First-principles data

Task: estimate the r2SCAN meta-GGA result for a gallium dopant on a tin site in tetragonal Ag2MnSnS4 (I-4) (on 1 of 4 sublattice sites).
Answer: a-axis lattice constant 5.753 Å, length of lattice vector c 11.15 Å, ⟨d⟩ from the doped site to its 4 NNs 2.288 Å and relative variation of the volume per atom -2.192 %

Task: estimate the r2SCAN meta-GGA result for orthorhombic InGa3Al3Sb7 (Imm2).
Answer: a-axis lattice constant 4.393 Å, b-axis lattice constant 4.395 Å and length of lattice vector c 43.47 Å

Q: What does r2SCAN meta-GGA give for a lithium dopant on a germanium site in alpha-PbO2-type GeO2 (on 1 of 8 sublattice sites)?
A: The a-axis lattice constant is 4.288 Å, the b-axis lattice constant is 5.430 Å, the length of lattice vector c is 4.798 Å, the ⟨d⟩ from the doped site to its 6 NNs is 1.997 Å and the relative variation of the volume per atom is 2.025 %.

Q: What does r2SCAN meta-GGA give for orthorhombic CaAu2Al (Cmcm)?
A: The a-axis lattice constant is 4.459 Å, the b-axis lattice constant is 7.734 Å, the length of lattice vector c is 9.660 Å, the theoretical density is 9.190 g/cm3, the mean nearest-neighbour distance is 2.775 Å and the average distance between Ca and its 8 nearest neighbours is 3.101 Å.

Task: estimate the r2SCAN meta-GGA result for a lead dopant on a germanium site (site 2 of 13) in triclinic ordered Ge6.5Si0.5C (P1) (on 1 of 26 sublattice sites).
Answer: a-axis lattice constant 3.841 Å, b-axis lattice constant 6.653 Å, length of lattice vector c 13.08 Å, ⟨d⟩ from the doped site to its 2 NNs 2.444 Å and relative variation of the volume per atom 2.241 %

Task: estimate the r2SCAN meta-GGA result for rhombohedral CoAlF6 (R-3).
Answer: a-axis lattice constant 4.922 Å, length of lattice vector c 12.89 Å, theoretical density 3.683 g/cm3, mean nearest-neighbour distance 1.819 Å and shortest interatomic distance 1.805 Å

Task: estimate the r2SCAN meta-GGA result for tetragonal CoPtNi2 (I-4m2).
Answer: a-axis lattice constant 3.635 Å, length of lattice vector c 7.241 Å, theoretical density 12.89 g/cm3, mean nearest-neighbour distance 2.565 Å and shortest interatomic distance 2.565 Å

Task: estimate the r2SCAN meta-GGA result for P substituting for C (site 2 of 8) in Ti3Si5C8 (P3m1) (3.12% P).
Answer: a-axis lattice constant 3.184 Å, length of lattice vector c 21.09 Å, ⟨d⟩ from the doped site to its 4 NNs 2.234 Å and relative variation of the volume per atom 1.858 %

Task: estimate the r2SCAN meta-GGA result for a niobium dopant on a zirconium site in tetragonal ZrIn2Ga (P4/mmm) (on 1 of 8 sublattice sites).
Answer: a-axis lattice constant 4.163 Å, length of lattice vector c 4.739 Å, ⟨d⟩ from the doped site to its 12 NNs 3.050 Å and relative variation of the volume per atom -0.791 %

Q: What does r2SCAN meta-GGA give for YbMgSn (P-62m)?
A: The a-axis lattice constant is 7.571 Å, the length of lattice vector c is 4.677 Å, the theoretical density is 6.781 g/cm3, the mean nearest-neighbour distance is 3.029 Å and the shortest interatomic distance is 2.915 Å.
In the lab, it shows a = 7.645, c = 4.696 Å (powder X-ray diffraction).

Task: estimate the rVV10 result for a zinc dopant on an indium site (site 1 of 4) in triclinic ordered In0.5Ga0.5Se0.875Te0.125 (P1) (on 1 of 8 sublattice sites).
Answer: a-axis lattice constant 3.995 Å, b-axis lattice constant 6.968 Å, length of lattice vector c 16.81 Å, ⟨d⟩ from the doped site to its 4 NNs 2.533 Å and relative variation of the volume per atom -1.828 %

Task: estimate the r2SCAN+rVV10 result for trigonal PbSnS2 (P3m1).
Answer: a-axis lattice constant 3.986 Å and length of lattice vector c 7.792 Å

Q: What does r2SCAN+D3(BJ) give for Se substituting for O (site 2 of 4) in BiIO4 (Pca21) (1 in 16)?
A: The a-axis lattice constant is 5.797 Å, the b-axis lattice constant is 11.26 Å, the length of lattice vector c is 5.849 Å, the mean separation between the doped site and its nearest neighbour (NN) is 2.514 Å and the relative variation of the volume per atom is 7.165 %.

Q: What does r2SCAN meta-GGA give for hexagonal MoAl5 (P6322)?
A: The a-axis lattice constant is 4.873 Å and the length of lattice vector c is 8.832 Å.
When it is measured, a = 4.912, c = 8.86 Å (diffraction).

Task: estimate the r2SCAN meta-GGA result for Sr substituting for K (site 4 of 4) in K4SnO4 (P-1) (1 in 16).
Answer: a-axis lattice constant 6.589 Å, b-axis lattice constant 6.502 Å, length of lattice vector c 9.730 Å, ⟨d⟩ from the doped site to its 5 NNs 2.515 Å and relative variation of the volume per atom -0.057 %

Task: estimate the r2SCAN+rVV10 result for a tungsten dopant on an indium site (site 1 of 2) in rhombohedral In3Te4 (R-3m) (on 1 of 12 sublattice sites).
Answer: a-axis lattice constant 4.283 Å, length of lattice vector c 40.90 Å, ⟨d⟩ from the doped site to its 6 NNs 2.747 Å and relative variation of the volume per atom 0.059 %

Q: What does r2SCAN meta-GGA give for an arsenic dopant on a boron site in hexagonal Mg3BN3 (P63/mmc) (on 1 of 8 sublattice sites)?
A: The a-axis lattice constant is 3.552 Å, the length of lattice vector c is 16.13 Å, the ⟨d⟩ from the doped site to its 2 NNs is 1.748 Å and the relative variation of the volume per atom is 1.566 %.

Q: What does GGA-PBEsol give for a tin dopant on an aluminum site in rhombohedral Cr2AlC (R-3m) (on 1 of 7 sublattice sites)?
A: The a-axis lattice constant is 2.829 Å, the length of lattice vector c is 19.31 Å, the ⟨d⟩ from the doped site to its 12 NNs is 2.814 Å and the relative variation of the volume per atom is 1.670 %.

Task: estimate the r2SCAN meta-GGA result for a substitutional vanadium atom in Ge (on 1 of 54 sublattice sites).
Answer: a-axis lattice constant 5.682 Å, ⟨d⟩ from the doped site to its 4 NNs 2.468 Å and relative variation of the volume per atom 0.412 %

Q: What does r2SCAN meta-GGA give for orthorhombic CaAu5Ga2 (Immm)?
A: The a-axis lattice constant is 4.076 Å, the b-axis lattice constant is 7.208 Å, the theoretical density is 12.28 g/cm3, the mean nearest-neighbour distance is 2.599 Å and the average distance between Ga and its 7 nearest neighbours is 2.671 Å.

Task: estimate the r2SCAN meta-GGA result for a vanadium dopant on an iron site in L12 FePd3 (Pm-3m) (on 1 of 8 sublattice sites).
Answer: a-axis lattice constant 3.863 Å, ⟨d⟩ from the doped site to its 12 NNs 2.734 Å and relative variation of the volume per atom 0.207 %

Q: What does r2SCAN meta-GGA give for Sb substituting for Ge in Y3Al4Ge2 (P31m) (1 in 6)?
A: The a-axis lattice constant is 7.159 Å, the length of lattice vector c is 4.182 Å, the ⟨d⟩ from the doped site to its 9 NNs is 3.014 Å and the relative variation of the volume per atom is 1.751 %.

Q: What does r2SCAN meta-GGA give for SrMg2ScAu4 (R-3m)?
A: The a-axis lattice constant is 4.689 Å and the length of lattice vector c is 27.00 Å.

Q: What does r2SCAN meta-GGA give for a nickel dopant on a cobalt site (14-fold site) in monoclinic Co5Al6 (C2/m) (on 1 of 15 sublattice sites)?
A: The a-axis lattice constant is 6.858 Å, the b-axis lattice constant is 11.98 Å, the length of lattice vector c is 4.006 Å, the ⟨d⟩ from the doped site to its 14 NNs is 2.612 Å and the relative variation of the volume per atom is 0.139 %.

Q: What does GGA-PBEsol give for a cobalt dopant on an iron site (next to 12 Ni) in monoclinic MnFe3Ni8 (C2) (on 1 of 12 sublattice sites)?
A: The a-axis lattice constant is 4.928 Å, the b-axis lattice constant is 4.930 Å, the length of lattice vector c is 10.94 Å, the ⟨d⟩ from the doped site to its 12 NNs is 2.459 Å and the relative variation of the volume per atom is -0.141 %.

Task: estimate the r2SCAN+D3(BJ) result for Te substituting for S in GeS2 (P42/nmc) (1 in 16).
Answer: a-axis lattice constant 3.507 Å, length of lattice vector c 11.21 Å, ⟨d⟩ from the doped site to its 2 NNs 2.543 Å and relative variation of the volume per atom 3.611 %

Task: estimate the r2SCAN meta-GGA result for triclinic PtSi3As2 (P1).
Answer: a-axis lattice constant 4.979 Å, b-axis lattice constant 5.673 Å and length of lattice vector c 8.337 Å

Task: estimate the r2SCAN meta-GGA result for an arsenic dopant on a tellurium site (site 5 of 5) in rhombohedral ordered Mg0.2Cd0.8Te (R3m) (on 1 of 20 sublattice sites).
Answer: a-axis lattice constant 4.599 Å, length of lattice vector c 56.58 Å, ⟨d⟩ from the doped site to its 4 NNs 2.606 Å and relative variation of the volume per atom -1.193 %

Task: estimate the r2SCAN meta-GGA result for Sn2Ge2SeTe3 (Cm).
Answer: a-axis lattice constant 15.10 Å, b-axis lattice constant 4.278 Å, length of lattice vector c 7.407 Å and conventional unit-cell parameter β 98.29 deg

Q: What does GGA-PBEsol give for CrIr3 (Pm-3m)?
A: The a-axis lattice constant is 3.777 Å, the theoretical density is 19.37 g/cm3, the mean nearest-neighbour distance is 2.671 Å and the shortest interatomic distance is 2.671 Å.
Experimentally, CrIr3 (Pm-3m) has a = 3.801 Å (α', ordered Cu3Au type).

Q: What does r2SCAN meta-GGA give for Ge substituting for Pb (site 1 of 2) in Pb3SnSe4 (Pmn21) (1 in 12)?
A: The a-axis lattice constant is 12.32 Å, the b-axis lattice constant is 6.159 Å, the length of lattice vector c is 6.162 Å, the ⟨d⟩ from the doped site to its 6 NNs is 3.033 Å and the relative variation of the volume per atom is -0.661 %.

Task: estimate the GGA-PBEsol result for a freestanding sheet of NbW2Mo2S10.
Answer: a-axis lattice constant 3.184 Å, b-axis lattice constant 27.61 Å and thickness t measured between outermost atomic centres 3.127 Å